According to optB86b-vdW, β-FeB in Pnma has a density of states within about 0.2 eV of the Fermi energy of 0.817 states/eV per atom, a DOS spin polarization near EF of -74.12 % and a maximum atom-resolved spin moment of 1.209 μ_B. Experimentally, it has an ordered moment of 1.1 μB (for Fe, 4 K, magnetisation).
According to DFT (PBEsol), the (001) facet of MnP-type platinum monosilicide (11.9 Å thick film) has a density of states within about 0.2 eV of the Fermi energy of 0.312 states/eV per atom.